tetragonal TaO2 (I4_1/a); hybrid DFT (HSE06); calculated minimum direct band gap 1.60 eV; calculated band gap in the presence of spin-orbit coupling 1.32 eV; calculated lowest direct bandgap including spin-orbit interaction 1.58 eV; vs experiment: TaO2 (P42/mnm): band gap = 0.3 eV (film, spectroscopic ellipsometry)